{"formula": "HfZr3", "sg": "P63/mmc", "case": "(20-21)-oriented surface", "xc": "the study of adsorption in HSE06 (starting from r2SCAN's structures)", "adsorption energy of H by HSE06 [eV]": -1.22}
{"formula": "Nb2RhZr2", "sg": "I4/mmm", "case": "(110)-oriented surface", "xc": "DFT (r2SCAN)", "surface energy [J/m²]": 1.97}
{"formula": "Ga2SiTe", "sg": "I-42d", "xc": "the study of doping limits (r2SCAN+rVV10, against HSE06's band edges)", "n-type doping limit below the conduction-band bottom [eV]": 0.476, "p-type doping limit above the valence-band top [eV]": 0.05}
{"formula": "Fe2P-type GePt2", "case": "(11-21)-oriented surface, slab: large", "xc": "RPBE", "adsorption energy of H by RPBE [eV]": -0.41}
{"formula": "La9Ni5O19", "sg": "Fmm2", "case": "interstitial C", "xc": "r2SCAN+U", "remark": "with the framework broken", "binding energy of one added C atom [eV]": -0.55}
{"formula": "In2P4Sr3", "sg": "Pnnm", "case": "(101)-oriented surface", "xc": "DFT (r2SCAN)", "surface energy [J/m²]": 0.72}
{"formula": "Cs2P4SnZn3", "sg": "Ibam", "xc": "hybrid DFT (HSE06)", "calculated least direct gap [eV]": 1.05}
{"formula": "Ca32N32RuTi7", "sg": "P1", "xc": "r2SCANh", "density [g/cm³]": 3.20, "energy above competing phases [meV/atom]": 18}
{"formula": "HfVO4", "sg": "P2/c", "xc": "r2SCAN+U", "density [g/cm³]": 7.90, "energy above competing phases [meV/atom]": 13}
{"formula": "Mg2O3Zn", "sg": "Cmc21", "xc": "hybrid DFT (HSE06)", "complexity factor of the electrons in HSE06": 1, "electron mass in HSE06, in the lightest direction [mₑ]": 0.35, "electron mass in HSE06, in the heaviest direction [mₑ]": 0.35, "assured complexity factor of the electrons in HSE06": 1, "assured density-of-states mass of the electrons in HSE06 [mₑ]": 0.35, "least vertical distance from the electrons' band to the next, near its edge, in HSE06, up to 5 eV [eV]": 4.56}
{"formula": "Ba5Bi2O2", "sg": "P4/mmm", "xc": "hybrid DFT (HSE06)", "calculated least direct gap [eV]": 0.71, "calculated band gap with spin-orbit coupling [eV]": 0.15}
{"formula": "LaYO2", "sg": "R-3m", "xc": "DFT (r2SCAN)", "surface energy of the lowest termination of the easiest face [J/m²]": 0.73, "work function of the lowest termination of the easiest face [eV]": 2.87}
{"formula": "NbPSc", "sg": "Pnma", "case": "point defect Cu_i", "xc": "DFT (r2SCAN)", "remark": "with a doubt in its output", "binding energy of one added Cu atom [eV]": -2.63}
{"formula": "Ba3F2N2Sr", "sg": "Cm", "case": "atoms: as cut", "xc": "DD-RSH-CAM", "calculated band gap by DD-RSH-CAM [eV]": 2.95}
{"formula": "Mn5Ti4V3", "sg": "Amm2", "case": "(102)-oriented surface", "xc": "DFT (r2SCAN)", "surface energy [J/m²]": 2.46}
{"formula": "FeGaAl", "sg": "Pmmm", "case": "(010) surface", "xc": "RPBE", "adsorption energy of H by RPBE [eV]": -0.623}
{"formula": "LiSn3", "sg": "I4/mmm", "xc": "r2SCAN+rVV10", "volume [Å³ per atom]": 24.2}
{"formula": "Ag16AlB15Se32", "sg": "I-4", "xc": "DFT (r2SCAN)", "density [g/cm³]": 5.93, "energy above competing phases [meV/atom]": 58, "cohesive energy [eV/atom]": 3.65}
{"formula": "Ga2O6Sr3", "sg": "I4/mmm", "xc": "DFT (r2SCAN)", "depth of the self-trapped hole's level [eV]": 0.86, "hole self-trapping energy [eV]": 0.25}
{"formula": "InCrCl6", "sg": "C2", "xc": "r2SCAN+rVV10", "net magnetic moment [μB per atom]": 0.00}
{"formula": "Heusler Ni2NbGa", "sg": "Fm-3m", "case": "(211) surface, no spin", "xc": "DFT (PBEsol)", "work function [eV]": 4.43}
{"formula": "Pr6Zn5", "sg": "I4/mmm", "xc": "DFT (r2SCAN)", "shear modulus [GPa]": 27, "Young's modulus [GPa]": 68}
{"formula": "C14 TiZn2", "sg": "P63/mmc", "xc": "DFT (r2SCAN)", "density [g/cm³]": 6.70, "energy above competing phases [meV/atom]": -53, "cohesive energy [eV/atom]": 2.83, "states at Fermi level [per eV per atom]": 0.47}
{"formula": "MgS2O7", "sg": "P-1", "xc": "r2SCAN+rVV10", "bulk modulus [GPa]": 33}
{"formula": "Cu4Hf3Si4", "sg": "Immm", "xc": "DFT (r2SCAN)", "volume [Å³ per atom]": 14.5}
{"formula": "HgPd12Ti3", "sg": "P4/mmm", "xc": "DFT (r2SCAN)", "net magnetic moment [μB per atom]": 0.00}
{"formula": "SrPo (strontium polonide)", "sg": "P1", "case": "non-spin-polarized", "xc": "DFT (r2SCAN)", "volume [Å³ per atom]": 41.2, "experiment": "SrPo (Fm-3m): volume 39.23 Å³/atom (diffraction)"}
{"formula": "AsBaBiZn", "sg": "I4/mmm", "case": "point defect O_i", "xc": "r2SCAN+rVV10", "binding energy of one added O atom [eV]": 1.99, "volume that one added O atom takes up [Å³]": 10.8, "change of the cell's net moment with one O atom added [μB]": 0.00}
{"formula": "AgCuGa2O4", "sg": "P-6m2", "case": "(11-20) surface", "xc": "DFT (r2SCAN)", "surface energy [J/m²]": 1.14}
{"formula": "MnO4Ti2", "sg": "Pnnm", "case": "(021)-oriented surface, slab: large", "xc": "learned potential, on a structure that it relaxed and DFT didn't", "adsorption energy of H by a learned potential, on a structure that it relaxed and DFT didn't [eV]": -0.60, "adsorption energy of O by a learned potential, on a structure that it relaxed and DFT didn't [eV]": 0.97, "adsorption energy of H less that of O by a learned potential, on a structure that it relaxed and DFT didn't [eV]": -1.57}
{"formula": "LaNbSi", "sg": "P4/nmm", "xc": "DFT (PBEsol)", "mean surface energy of the equilibrium shape [J/m²]": 1.04, "share of the equilibrium shape on its main form of face [%]": 52.4, "flatness of the equilibrium shape": 2.62, "elongation of the equilibrium shape": 1, "sphericity of the equilibrium shape": 0.80, "formation energy of a 5 nm particle [eV per atom]": -0.351}
{"formula": "In2S8Zn5", "sg": "I-4m2", "case": "(112)-oriented surface", "xc": "DFT (r2SCAN)", "surface energy [J/m²]": 0.48}